Relaxed structures from a DFT study of interstitial Li in GeSe (Pnma)

They can include metastable forms and reference structures, such as a clean host or a free molecule. Learned potentials proposed many of the starting structures, and made any amorphous part.

A periodic cell (Ge24LiSe24, charge +1), relaxed in r2SCAN+rVV10:
49
Lattice="0 -3.7969 -9.0978 0 -11.3908 0 -10.9665 0 -4.5489" pbc="T T T"
Ge -9.691 -14.225 -13.101
Ge -9.726 -10.427 -13.1
Se -9.286 -8.515 -11.471
Se -9.257 -4.726 -11.468
Se -9.379 -12.321 -11.407
Ge -6.81 -8.505 -10.838
Ge -6.779 -4.674 -10.841
Ge -6.978 -12.289 -10.649
Ge -1.333 -8.541 -9.568
Ge -1.345 -12.372 -9.543
Ge -1.344 -4.796 -9.541
Se -7.163 -6.6 -9.187
Se -7.24 -10.374 -9.104
Se -3.823 -8.605 -9.053
Se -7.2 -2.819 -9.101
Se -3.838 -12.38 -9.043
Se -3.84 -4.797 -9.035
Ge -9.747 -10.445 -8.571
Ge -9.659 -6.584 -8.638
Ge -9.708 -2.831 -8.547
Ge -4.141 -10.489 -7.354
Ge -4.162 -6.719 -7.362
Ge -4.178 -2.901 -7.37
Se -9.334 -12.322 -6.881
Se -9.427 -8.5 -6.946
Se -9.306 -4.728 -6.911
Se -1.642 -10.489 -6.8
Se -1.655 -6.645 -6.81
Se -1.701 -2.885 -6.752
Ge -6.983 -8.483 -6.472
Ge -6.826 -12.309 -6.339
Ge -6.815 -4.676 -6.328
Ge -1.086 -8.557 -5.229
Ge -1.313 -12.371 -5.091
Ge -1.314 -4.772 -5.09
Se -7.242 -10.382 -4.712
Se -7.258 -6.607 -4.694
Se -7.125 -2.805 -4.629
Se -3.772 -12.383 -4.477
Se -3.535 -8.599 -4.453
Se -3.768 -4.798 -4.473
Ge -9.598 -2.82 -4.068
Li -5.877 -8.49 -3.811
Ge -4.016 -10.518 -2.784
Ge -3.977 -6.676 -2.771
Ge -4.117 -2.903 -2.804
Se -1.653 -2.869 -2.162
Se -1.607 -10.487 -2.138
Se -1.574 -6.66 -2.138

A periodic cell (Ge24LiSe24, charge -1), relaxed in r2SCAN+rVV10 with forces of up to 0.14 eV/Å left:
49
Lattice="0 -3.7969 -9.0978 0 -11.3908 0 -10.9665 0 -4.5489" pbc="T T T"
Se -9.369 -8.515 -11.662
Se -9.428 -12.296 -11.563
Se -9.342 -4.653 -11.458
Ge -6.883 -8.468 -10.88
Ge -6.92 -4.667 -10.821
Ge -6.908 -12.269 -10.728
Ge -1.505 -12.436 -9.577
Ge -1.462 -8.653 -9.605
Ge -1.438 -4.86 -9.582
Se -7.229 -10.332 -9.154
Se -7.39 -6.618 -9.226
Se -4.005 -12.533 -9.148
Se -7.255 -2.773 -9.075
Se -3.929 -8.653 -8.982
Se -3.912 -4.958 -8.891
Ge -9.822 -6.529 -8.574
Ge -9.651 -10.424 -8.388
Ge -9.67 -2.774 -8.301
Ge -4.173 -10.678 -7.415
Ge -4.216 -2.973 -7.343
Ge -4.088 -6.881 -7.162
Se -1.686 -10.603 -7.048
Se -1.667 -2.994 -6.878
Se -9.339 -8.442 -6.846
Se -9.156 -12.245 -6.749
Se -1.492 -6.627 -6.734
Se -9.283 -4.479 -6.481
Ge -6.798 -8.431 -6.286
Ge -6.82 -4.584 -6.117
Ge -6.417 -12.236 -5.967
Ge -0.691 -12.442 -5.614
Ge -0.169 -8.268 -5.371
Ge -1.309 -4.746 -5.061
Li -1.931 -10.09 -4.608
Se -3.88 -12.382 -4.525
Se -7.154 -10.274 -4.516
Se -3.919 -8.629 -4.486
Se -7.207 -6.591 -4.54
Se -3.805 -4.845 -4.544
Ge -9.747 -6.614 -4.277
Ge -9.6 -2.717 -4.29
Se -7.047 -2.737 -4.319
Ge -9.667 -10.502 -4.145
Ge -4.442 -10.526 -2.877
Ge -4.214 -6.762 -2.86
Ge -4.202 -2.914 -2.888
Se -1.749 -6.749 -2.179
Se -1.722 -2.926 -2.199
Se -1.894 -10.574 -2.139

A periodic cell (Ge24LiSe24, charge +1), relaxed in r2SCAN+rVV10:
49
Lattice="0 -3.7969 -9.0978 0 -11.3908 0 -10.9665 0 -4.5489" pbc="T T T"
Se -9.387 -8.52 -11.585
Se -9.258 -12.28 -11.467
Se -9.353 -4.716 -11.522
Ge -6.803 -12.379 -10.829
Ge -6.823 -8.415 -10.848
Ge -6.918 -4.661 -10.743
Ge -1.343 -8.596 -9.609
Ge -1.34 -12.275 -9.513
Ge -1.361 -4.839 -9.524
Se -6.968 -10.402 -9.258
Se -3.863 -12.469 -9.157
Se -3.874 -8.524 -9.161
Se -7.247 -6.614 -9.11
Se -7.326 -2.769 -9.088
Se -3.91 -4.816 -9.049
Ge -9.727 -6.7 -8.505
Ge -9.817 -2.782 -8.493
Ge -10.669 -10.45 -8.118
Ge -4.692 -10.478 -7.781
Ge -4.099 -6.713 -7.389
Ge -4.179 -2.911 -7.397
Li -7.861 -10.404 -6.986
Se -1.799 -10.47 -6.889
Se -9.478 -8.56 -6.863
Se -1.591 -6.649 -6.901
Se -9.32 -4.72 -6.853
Se -9.514 -12.279 -6.832
Se -1.704 -2.878 -6.827
Ge -6.803 -4.716 -6.328
Ge -5.968 -12.428 -5.92
Ge -5.916 -8.412 -5.843
Ge -0.677 -8.644 -5.559
Ge -1.358 -12.275 -5.266
Ge -1.219 -4.781 -5.151
Se -7.034 -2.875 -4.56
Se -6.949 -10.418 -4.524
Se -7.055 -6.532 -4.535
Se -3.702 -4.814 -4.512
Se -3.854 -12.395 -4.428
Se -3.776 -8.577 -4.434
Ge -9.566 -6.734 -4.192
Ge -9.588 -2.727 -4.218
Ge -9.535 -10.386 -4.065
Ge -4.379 -10.409 -2.789
Ge -4.162 -6.651 -2.793
Ge -4.138 -3.008 -2.765
Se -1.7 -6.68 -2.189
Se -1.654 -2.88 -2.18
Se -1.785 -10.475 -2.087

A periodic cell (Ge24LiSe24, charge +1), relaxed in r2SCAN+rVV10 with forces of up to 0.15 eV/Å left:
49
Lattice="0 -3.7969 -9.0978 0 -11.3908 0 -10.9665 0 -4.5489" pbc="T T T"
Ge -9.647 -6.651 -13.07
Ge -9.695 -14.187 -13.025
Ge -9.73 -10.519 -13.011
Se -8.987 -12.351 -11.446
Se -9.279 -8.564 -11.401
Se -9.244 -4.728 -11.409
Ge -6.785 -8.548 -10.833
Ge -6.753 -4.7 -10.818
Ge -6.159 -12.319 -10.208
Ge -1.287 -8.562 -9.581
Ge -1.317 -4.804 -9.572
Se -7.145 -6.637 -9.182
Se -7.084 -10.342 -8.983
Se -3.769 -8.612 -9.006
Se -3.79 -4.805 -8.992
Se -7.068 -2.908 -8.978
Se -3.842 -12.403 -8.926
Ge -9.62 -10.528 -8.683
Ge -9.657 -6.617 -8.687
Ge -9.641 -2.822 -8.677
Ge -4.161 -10.447 -7.268
Ge -4.172 -6.724 -7.34
Ge -4.166 -2.971 -7.265
Se -9.445 -8.559 -7.01
Se -9.394 -4.733 -6.977
Se -9.381 -12.371 -6.94
Se -1.686 -10.495 -6.714
Se -1.691 -6.664 -6.713
Se -1.683 -2.888 -6.699
Ge -6.999 -8.504 -6.475
Ge -6.909 -12.379 -6.372
Ge -6.91 -4.68 -6.399
Ge -1.327 -8.559 -5.074
Ge -1.368 -12.384 -5.014
Ge -1.381 -4.777 -5.014
Se -7.3 -10.464 -4.775
Se -7.341 -6.584 -4.751
Se -7.221 -2.844 -4.657
Se -3.845 -12.39 -4.437
Se -3.823 -8.606 -4.422
Se -3.859 -4.825 -4.428
Li -6.36 -8.524 -3.607
Ge -4.191 -2.913 -2.758
Ge -4.107 -10.533 -2.745
Ge -4.097 -6.684 -2.729
Se -1.654 -10.494 -2.174
Se -1.64 -6.688 -2.165
Se -1.701 -2.886 -2.171
Ge -1.274 -8.585 -0.533

A periodic cell (Ge24LiSe24, atomic moments summing to 0.5 μB), relaxed in r2SCAN+rVV10:
49
Lattice="0 -3.7969 -9.0978 0 -11.3908 0 -10.9665 0 -4.5489" pbc="T T T"
Ge -9.968 -14.156 -12.974
Se -9.165 -8.47 -11.462
Se -9.239 -12.241 -11.415
Se -9.383 -4.716 -11.446
Ge -6.732 -12.278 -10.871
Ge -6.642 -8.445 -10.866
Ge -6.903 -4.643 -10.903
Ge -1.352 -8.56 -9.631
Se -7.043 -10.366 -9.194
Se -7.047 -6.532 -9.203
Se -7.125 -2.777 -9.188
Se -3.76 -12.361 -8.989
Se -3.784 -8.54 -8.947
Ge -9.562 -10.352 -8.772
Se -3.396 -4.737 -8.823
Ge -9.551 -6.54 -8.712
Ge -9.619 -2.823 -8.672
Ge -4.039 -10.476 -7.323
Ge -3.931 -2.812 -7.211
Ge -4.037 -6.795 -7.058
Se -9.364 -12.272 -7.049
Se -9.328 -8.449 -7.047
Se -9.285 -4.687 -6.967
Se -1.556 -10.404 -6.763
Se -1.529 -6.638 -6.748
Se -1.442 -2.813 -6.701
Ge -6.937 -12.241 -6.373
Ge -6.914 -8.443 -6.37
Ge -6.815 -4.626 -6.334
Ge -1.267 -12.258 -5.049
Ge -1.32 -8.529 -5.028
Ge -1.277 -4.761 -5.005
Se -7.455 -10.347 -4.764
Se -3.74 -12.447 -4.73
Se -3.809 -8.419 -4.694
Se -7.172 -6.561 -4.673
Se -7.195 -2.727 -4.652
Se -3.764 -4.707 -4.556
Li -5.092 -10.416 -4.162
Ge -9.616 -6.572 -4.017
Ge -9.648 -2.822 -4.048
Ge -4.194 -6.627 -2.973
Ge -4.042 -2.66 -2.803
Se -1.714 -10.465 -2.221
Se -1.736 -6.65 -2.227
Se -1.592 -2.859 -2.226
Ge -4.077 -11.386 -1.964
Ge -1.343 -8.533 -0.566
Ge -0.96 -0.939 -0.635

A periodic cell (Ge24LiSe24, charge -1), relaxed in r2SCAN+rVV10 with forces of up to 0.14 eV/Å left:
49
Lattice="0 -3.7969 -9.0978 0 -11.3908 0 -10.9665 0 -4.5489" pbc="T T T"
Ge -9.672 -14.21 -13.083
Ge -9.953 -10.435 -12.972
Se -9.229 -12.327 -11.393
Se -9.428 -8.478 -11.415
Se -9.191 -4.694 -11.439
Ge -6.945 -8.483 -10.873
Ge -6.643 -4.696 -10.858
Ge -6.707 -12.239 -10.813
Ge -1.415 -12.353 -9.678
Se -7.155 -10.353 -9.16
Se -7.111 -6.6 -9.162
Se -7.03 -2.778 -9.174
Se -3.781 -12.393 -8.958
Se -3.736 -4.839 -9.026
Ge -9.556 -2.762 -8.755
Se -3.247 -8.753 -8.678
Ge -9.626 -6.595 -8.683
Ge -9.644 -10.437 -8.624
Ge -3.996 -6.726 -7.328
Ge -3.992 -2.962 -7.258
Se -9.274 -12.324 -6.968
Se -9.402 -8.498 -6.963
Se -9.309 -4.67 -7.033
Ge -3.954 -10.694 -6.942
Se -1.555 -6.694 -6.705
Se -1.51 -2.919 -6.729
Se -1.43 -10.603 -6.643
Ge -6.949 -8.455 -6.367
Ge -6.807 -12.276 -6.284
Ge -6.834 -4.656 -6.272
Ge -1.331 -8.618 -4.985
Ge -1.453 -4.822 -5.005
Ge -1.362 -12.486 -4.936
Se -3.873 -12.46 -4.728
Se -7.211 -10.361 -4.655
Se -3.796 -8.729 -4.678
Se -7.429 -6.562 -4.697
Se -3.926 -4.775 -4.734
Se -7.204 -2.795 -4.604
Ge -9.672 -2.769 -4.022
Li -5.12 -6.94 -3.755
Ge -4.204 -10.604 -3.064
Ge -4.107 -3.324 -2.636
Se -1.755 -10.499 -2.278
Se -1.622 -2.911 -2.266
Se -1.71 -6.59 -2.214
Ge -4.082 -5.69 -1.78
Ge -0.764 -4.756 -0.745
Ge -1.323 -0.972 -0.605

A periodic cell (Ge24LiSe24, atomic moments summing to 0.5 μB), relaxed in r2SCAN+rVV10:
49
Lattice="0 -3.7969 -9.0978 0 -11.3908 0 -10.9665 0 -4.5489" pbc="T T T"
Ge -9.672 -14.211 -13.089
Ge -9.684 -6.567 -13.092
Ge -9.913 -10.434 -12.968
Se -9.241 -12.328 -11.398
Se -9.425 -8.483 -11.399
Se -9.224 -4.69 -11.42
Ge -6.948 -8.469 -10.862
Ge -6.701 -4.681 -10.857
Ge -6.736 -12.237 -10.822
Se -7.117 -6.589 -9.156
Se -7.038 -2.77 -9.182
Se -7.142 -10.354 -9.148
Se -3.749 -12.424 -8.991
Se -3.729 -4.838 -9.035
Ge -9.568 -2.733 -8.75
Se -3.246 -8.718 -8.701
Ge -9.624 -6.611 -8.692
Ge -9.637 -10.431 -8.624
Ge -4.009 -6.697 -7.321
Ge -4.014 -2.971 -7.283
Ge -3.952 -10.655 -7.086
Se -9.274 -12.317 -6.962
Se -9.402 -8.503 -6.965
Se -9.341 -4.664 -7.045
Se -1.57 -6.718 -6.691
Se -1.537 -2.918 -6.719
Se -1.473 -10.632 -6.624
Ge -6.953 -8.468 -6.368
Ge -6.813 -12.272 -6.272
Ge -6.884 -4.645 -6.283
Ge -1.355 -8.645 -4.962
Ge -1.404 -4.833 -5.022
Ge -1.355 -12.505 -4.908
Se -3.817 -8.769 -4.661
Se -7.435 -6.561 -4.712
Se -3.884 -4.799 -4.701
Se -7.216 -10.361 -4.644
Se -7.222 -2.795 -4.599
Se -3.87 -12.506 -4.548
Li -5.13 -6.912 -3.834
Ge -4.2 -10.563 -2.961
Ge -4.087 -3.18 -2.78
Se -1.728 -10.509 -2.252
Se -1.588 -2.897 -2.279
Se -1.71 -6.63 -2.219
Ge -4.05 -5.721 -1.797
Ge -0.701 -4.779 -0.789
Ge -1.361 -8.588 -0.566
Ge -1.297 -0.986 -0.583

A periodic cell (Ge24LiSe24, charge +1), relaxed in r2SCAN+rVV10 with forces of up to 0.16 eV/Å left:
49
Lattice="0 -3.7969 -9.0978 0 -11.3908 0 -10.9665 0 -4.5489" pbc="T T T"
Ge -9.69 -14.214 -13.097
Ge -9.67 -10.42 -13.093
Ge -9.903 -6.624 -12.947
Se -9.288 -12.315 -11.438
Se -9.32 -8.539 -11.377
Se -9.352 -4.691 -11.373
Ge -6.813 -12.282 -10.813
Ge -6.814 -8.475 -10.813
Ge -6.849 -4.702 -10.837
Ge -1.235 -4.723 -9.601
Ge -1.326 -8.586 -9.547
Se -3.765 -12.341 -9.088
Se -7.146 -10.395 -9.134
Se -7.16 -6.588 -9.13
Se -3.744 -4.782 -9.069
Se -7.155 -2.805 -9.15
Se -3.822 -8.569 -8.994
Ge -9.648 -10.389 -8.659
Ge -9.651 -6.643 -8.628
Ge -9.648 -2.828 -8.643
Ge -3.996 -2.868 -7.531
Ge -4.19 -10.496 -7.339
Ge -4.188 -6.662 -7.345
Se -9.396 -12.292 -6.965
Se -9.341 -8.522 -6.938
Se -9.412 -4.733 -6.948
Se -1.602 -2.843 -6.768
Se -1.715 -10.431 -6.706
Se -1.72 -6.642 -6.697
Ge -7.005 -12.253 -6.305
Ge -6.881 -8.477 -6.291
Ge -7 -4.696 -6.312
Li -5.132 -2.746 -5.303
Ge -1.261 -12.326 -5.083
Ge -1.308 -4.731 -5.058
Ge -1.394 -8.535 -5.007
Se -7.226 -10.384 -4.62
Se -7.221 -6.582 -4.619
Se -7.477 -2.779 -4.624
Se -3.717 -12.37 -4.356
Se -3.863 -8.571 -4.45
Se -3.768 -4.745 -4.401
Ge -4.185 -6.687 -2.761
Ge -4.137 -10.45 -2.731
Ge -4.004 -2.877 -2.612
Se -1.634 -10.436 -2.199
Se -1.689 -6.631 -2.188
Se -1.56 -2.868 -2.13
Ge -1.26 -8.525 -0.548

A periodic cell (Ge24LiSe24, charge +1), relaxed in r2SCAN+rVV10:
49
Lattice="0 -3.7969 -9.0978 0 -11.3908 0 -10.9665 0 -4.5489" pbc="T T T"
Ge -9.784 -14.17 -13.056
Ge -9.698 -6.69 -13.066
Ge -10.635 -10.445 -12.691
Li -7.842 -10.407 -11.529
Se -9.494 -12.276 -11.395
Se -9.454 -8.555 -11.426
Se -9.29 -4.714 -11.412
Ge -6.771 -4.711 -10.891
Ge -5.933 -12.426 -10.478
Ge -5.889 -8.41 -10.406
Se -6.919 -10.411 -9.086
Se -7.028 -6.525 -9.101
Se -3.685 -4.811 -9.075
Se -7.008 -2.872 -9.122
Se -3.819 -12.395 -8.99
Se -3.742 -8.574 -8.999
Ge -9.564 -2.721 -8.771
Ge -9.54 -6.724 -8.748
Ge -9.506 -10.378 -8.629
Ge -4.137 -6.651 -7.356
Ge -4.326 -10.411 -7.347
Ge -4.117 -3.006 -7.325
Se -9.324 -12.299 -6.983
Se -9.362 -4.712 -7.043
Se -9.235 -8.48 -6.93
Se -1.671 -6.677 -6.752
Se -1.748 -10.47 -6.656
Se -1.629 -2.877 -6.747
Ge -6.775 -8.567 -6.296
Ge -6.801 -4.612 -6.308
Ge -6.887 -12.247 -6.21
Ge -1.318 -4.793 -5.073
Ge -1.328 -12.432 -4.999
Ge -1.303 -8.474 -4.983
Se -6.944 -6.599 -4.715
Se -7.297 -10.354 -4.557
Se -3.833 -8.663 -4.627
Se -3.851 -4.725 -4.633
Se -7.22 -2.808 -4.574
Se -3.881 -12.404 -4.522
Ge -4.672 -6.675 -3.247
Ge -4.152 -10.495 -2.873
Ge -4.085 -2.91 -2.864
Se -1.774 -6.667 -2.355
Se -1.577 -2.845 -2.368
Se -1.68 -10.475 -2.296
Ge -0.676 -4.841 -1.016
Ge -1.325 -8.479 -0.741
Ge -1.203 -0.983 -0.615

A periodic cell (Ge24LiSe24, atomic moments summing to 0.5 μB), relaxed in r2SCAN+rVV10:
49
Lattice="0 -3.7969 -9.0978 0 -11.3908 0 -10.9665 0 -4.5489" pbc="T T T"
Ge -9.737 -10.423 -13.129
Ge -9.809 -6.641 -13.127
Se -9.277 -12.307 -11.491
Se -9.317 -4.722 -11.481
Se -9.404 -8.516 -11.448
Ge -6.789 -12.282 -10.871
Ge -6.806 -4.706 -10.899
Ge -6.962 -8.507 -10.711
Ge -1.392 -12.387 -9.588
Ge -1.351 -8.553 -9.567
Ge -1.349 -4.743 -9.592
Se -7.252 -6.58 -9.161
Se -7.172 -2.817 -9.21
Se -3.89 -12.386 -9.094
Se -7.199 -10.413 -9.13
Se -3.871 -8.569 -9.08
Se -3.85 -4.779 -9.078
Ge -9.696 -2.787 -8.69
Ge -9.715 -10.415 -8.6
Ge -9.775 -6.651 -8.641
Ge -4.223 -10.485 -7.415
Ge -4.177 -6.67 -7.375
Ge -4.197 -2.9 -7.38
Se -9.472 -4.703 -7.014
Se -9.337 -12.303 -6.948
Se -9.38 -8.511 -6.933
Se -1.661 -6.679 -6.855
Se -1.738 -10.47 -6.805
Se -1.672 -2.849 -6.825
Ge -7.008 -4.687 -6.572
Ge -6.847 -12.285 -6.37
Ge -6.873 -8.524 -6.374
Ge -1.054 -4.741 -5.258
Ge -1.357 -12.349 -5.128
Ge -1.352 -8.548 -5.145
Se -7.289 -6.582 -4.759
Se -7.317 -2.823 -4.757
Se -7.158 -10.409 -4.647
Se -3.805 -12.387 -4.505
Se -3.819 -8.56 -4.534
Se -3.542 -4.771 -4.445
Ge -9.63 -10.425 -4.075
Li -5.901 -4.693 -3.913
Ge -4.148 -10.476 -2.853
Ge -4.044 -6.704 -2.79
Ge -4.021 -2.858 -2.754
Se -1.68 -10.476 -2.199
Se -1.627 -6.685 -2.176
Se -1.582 -2.853 -2.167

A periodic cell (Ge24LiSe24, atomic moments summing to 0.5 μB), relaxed in r2SCAN+rVV10 with forces of up to 0.11 eV/Å left:
49
Lattice="0 -3.7969 -9.0978 0 -11.3908 0 -10.9665 0 -4.5489" pbc="T T T"
Ge -9.87 -14.196 -13.026
Se -9.295 -8.467 -11.459
Se -9.339 -12.258 -11.409
Se -9.334 -4.704 -11.435
Ge -6.829 -12.262 -10.885
Ge -6.815 -4.649 -10.87
Ge -6.821 -8.463 -10.842
Ge -1.278 -4.77 -9.583
Se -7.128 -10.375 -9.163
Se -7.133 -6.559 -9.165
Se -7.158 -2.762 -9.18
Se -3.748 -12.379 -9.111
Se -3.776 -8.524 -9.148
Se -3.794 -4.746 -9.034
Ge -9.63 -10.382 -8.647
Ge -9.616 -6.558 -8.642
Ge -9.649 -2.805 -8.642
Ge -4.056 -10.445 -7.594
Ge -4.152 -6.66 -7.376
Ge -4.147 -2.859 -7.337
Se -9.388 -12.282 -6.966
Se -9.355 -8.453 -6.947
Se -9.31 -4.672 -6.941
Se -1.611 -10.431 -6.799
Se -1.686 -6.653 -6.754
Se -1.647 -2.849 -6.759
Ge -6.944 -12.3 -6.375
Ge -6.927 -8.43 -6.336
Ge -6.832 -4.666 -6.296
Li -5.031 -10.461 -5.297
Ge -1.204 -12.315 -5.119
Ge -1.275 -8.543 -5.104
Ge -1.344 -4.737 -5.058
Se -7.377 -10.372 -4.676
Se -7.173 -6.571 -4.607
Se -7.179 -2.755 -4.634
Se -3.842 -4.747 -4.529
Se -3.694 -12.339 -4.408
Se -3.72 -8.568 -4.379
Ge -9.653 -6.588 -4.023
Ge -9.645 -2.785 -4.047
Ge -4.155 -6.606 -2.793
Ge -4.155 -2.88 -2.782
Ge -4.008 -10.484 -2.605
Se -1.532 -10.465 -2.156
Se -1.646 -6.638 -2.233
Se -1.653 -2.838 -2.24
Ge -1.27 -4.727 -0.588
Ge -1.246 -8.509 -0.54

A periodic cell (Ge24LiSe24, charge -1), relaxed in r2SCAN+rVV10 with forces of up to 0.17 eV/Å left:
49
Lattice="0 -3.7969 -9.0978 0 -11.3908 0 -10.9665 0 -4.5489" pbc="T T T"
Ge -9.74 -10.464 -13.114
Se -9.289 -12.378 -11.486
Se -9.282 -8.536 -11.485
Se -9.266 -4.743 -11.543
Ge -6.789 -12.321 -10.913
Ge -6.764 -8.493 -10.912
Ge -6.762 -4.702 -10.895
Ge -1.375 -8.616 -9.667
Se -3.739 -12.438 -9.489
Se -3.831 -4.757 -9.417
Se -7.127 -10.421 -9.242
Se -3.831 -8.659 -9.24
Se -7.115 -6.605 -9.226
Se -7.12 -2.83 -9.211
Ge -9.612 -10.463 -8.669
Ge -9.583 -6.676 -8.701
Ge -9.599 -2.804 -8.692
Ge -4.162 -10.693 -7.771
Ge -4.15 -3.102 -7.456
Se -9.222 -12.333 -6.991
Se -9.214 -8.545 -7.004
Se -9.297 -4.747 -7.007
Se -1.738 -10.528 -6.868
Li -3.919 -7.899 -6.837
Se -1.643 -6.667 -6.822
Se -1.694 -2.948 -6.85
Ge -4.461 -5.481 -6.68
Ge -6.701 -12.312 -6.392
Ge -6.765 -8.491 -6.307
Ge -6.961 -4.761 -6.194
Ge -1.378 -12.411 -5.202
Ge -1.34 -8.57 -5.178
Ge -1.197 -4.804 -5.187
Se -7.115 -10.424 -4.692
Se -7.137 -2.814 -4.658
Se -7.268 -6.655 -4.597
Se -3.813 -12.448 -4.542
Se -3.759 -8.625 -4.44
Se -3.644 -4.917 -4.344
Ge -9.604 -10.451 -4.137
Ge -9.656 -2.859 -4.084
Ge -4.055 -2.909 -2.816
Ge -3.987 -10.643 -2.724
Ge -3.973 -6.871 -2.53
Se -1.456 -10.521 -2.37
Se -1.452 -6.703 -2.321
Se -1.57 -2.923 -2.291
Ge -1.24 -8.619 -0.67
Ge -1.361 -1 -0.616

A periodic cell (Ge24LiSe24, atomic moments summing to 0.5 μB), relaxed in r2SCAN+rVV10:
49
Lattice="0 -3.7969 -9.0978 0 -11.3908 0 -10.9665 0 -4.5489" pbc="T T T"
Ge -9.719 -14.238 -13.101
Ge -9.757 -10.446 -13.092
Se -9.287 -8.515 -11.458
Se -9.25 -4.728 -11.465
Se -9.383 -12.335 -11.409
Ge -6.796 -8.532 -10.843
Ge -6.775 -4.691 -10.821
Ge -6.962 -12.312 -10.663
Ge -1.328 -12.357 -9.521
Ge -1.319 -8.534 -9.541
Ge -1.355 -4.793 -9.528
Se -7.151 -6.627 -9.162
Se -3.844 -12.357 -9.055
Se -7.264 -10.399 -9.102
Se -3.822 -8.588 -9.053
Se -3.861 -4.782 -9.061
Se -7.204 -2.822 -9.075
Ge -9.67 -6.587 -8.656
Ge -9.788 -10.459 -8.572
Ge -9.723 -2.849 -8.539
Ge -4.175 -6.699 -7.356
Ge -4.187 -2.877 -7.381
Ge -4.148 -10.471 -7.336
Se -9.464 -8.49 -6.968
Se -9.361 -12.332 -6.886
Se -9.309 -4.731 -6.893
Se -1.632 -10.474 -6.825
Se -1.65 -6.642 -6.813
Se -1.702 -2.876 -6.775
Ge -7.004 -8.508 -6.539
Ge -6.851 -12.333 -6.357
Ge -6.813 -4.704 -6.335
Ge -1.036 -8.532 -5.239
Ge -1.302 -12.348 -5.113
Ge -1.312 -4.758 -5.107
Se -7.273 -10.395 -4.743
Se -7.28 -6.643 -4.721
Se -7.105 -2.821 -4.617
Se -3.766 -12.355 -4.49
Se -3.756 -4.799 -4.464
Se -3.501 -8.568 -4.403
Ge -9.578 -2.834 -4.069
Li -5.865 -8.488 -3.834
Ge -3.998 -10.501 -2.754
Ge -4.098 -2.88 -2.815
Ge -3.964 -6.644 -2.705
Se -1.636 -2.876 -2.152
Se -1.584 -10.489 -2.13
Se -1.538 -6.651 -2.115

A periodic cell (Ge48LiSe48, charge +1), relaxed in r2SCAN+rVV10:
97
Lattice="-10.9665 0 9.0978 10.9665 0 9.0978 0 11.3908 9.0978" pbc="T T T"
Se -1.646 0.95 2.296
Ge -1.374 2.849 3.991
Se 3.799 0.938 4.593
Ge 1.274 0.93 5.15
Ge 1.274 4.763 5.151
Ge -4.114 0.962 6.278
Se -1.596 0.926 6.808
Se 1.597 2.845 6.831
Se -1.595 4.773 6.808
Se 1.612 6.658 6.827
Ge 4.127 2.849 7.399
Ge -1.106 2.851 8.42
Ge -1.341 6.657 8.543
Se -7.217 0.961 8.923
Se 3.862 0.944 9.086
Se -3.633 2.849 9.138
Se 7.082 2.85 9.122
Se 3.856 4.752 9.084
Se -3.838 6.635 9.13
Ge 1.343 8.562 9.62
Ge 1.371 0.941 9.653
Ge -9.704 0.962 9.651
Ge 1.361 4.752 9.658
Li -5.931 2.858 9.872
Ge -3.994 0.927 10.849
Ge 6.817 0.95 10.826
Ge 6.816 4.749 10.828
Ge -4.127 8.54 10.828
Ge -3.992 4.772 10.851
Se 1.626 6.673 11.331
Se 1.612 10.462 11.325
Se -1.556 0.936 11.441
Se 1.639 2.847 11.351
Se -9.42 2.851 11.369
Se -1.554 4.759 11.442
Se -1.632 8.545 11.4
Ge 4.142 2.848 11.913
Ge -6.856 6.609 11.909
Ge 4.125 6.671 11.895
Ge 4.108 10.482 11.902
Ge -6.994 2.847 12.123
Ge -1.351 6.675 13.133
Ge -1.365 10.445 13.096
Ge -1.374 2.846 13.152
Se 3.847 0.935 13.606
Se 3.847 4.763 13.602
Se -7.126 8.512 13.596
Se 3.841 8.578 13.588
Se -3.881 2.849 13.67
Se 7.095 2.852 13.669
Se -7.169 4.756 13.692
Se -3.864 6.643 13.667
Se 7.101 6.641 13.674
Se -3.866 10.448 13.676
Ge 1.331 0.907 14.107
Ge 1.331 4.794 14.101
Ge 1.332 8.571 14.177
Ge -4.139 0.948 15.375
Ge 6.855 4.741 15.379
Ge -4.138 4.751 15.376
Ge -4.137 8.546 15.367
Ge 6.828 8.541 15.368
Se 1.503 2.852 15.777
Se 1.617 6.661 15.844
Se -1.648 0.946 15.948
Se -1.647 4.749 15.947
Se -1.638 8.543 15.946
Se 9.328 8.549 15.948
Se 1.617 10.43 15.924
Ge 3.958 2.851 16.228
Ge 4.116 6.685 16.387
Ge -6.847 10.404 16.389
Ge -6.842 6.649 16.48
Ge 4.13 10.435 16.483
Ge -1.391 2.847 17.649
Ge -1.379 6.647 17.648
Ge -1.34 10.434 17.642
Ge 9.589 10.443 17.653
Se 3.745 4.741 18.02
Se -3.873 6.649 18.225
Se 3.851 8.518 18.158
Se -7.118 8.568 18.157
Se 7.095 10.439 18.225
Se -3.839 10.456 18.223
Ge 1.345 8.527 18.724
Ge 1.259 4.743 18.752
Ge -4.128 8.551 19.922
Se 1.614 6.627 20.431
Se 1.632 10.416 20.431
Se -1.648 4.748 20.488
Se -1.632 8.542 20.496
Ge 4.134 10.417 21.001
Ge -1.366 6.642 22.19
Ge -1.355 10.412 22.23
Se -3.865 10.443 22.766
Ge 1.33 8.518 23.277
Se 1.619 10.427 24.946
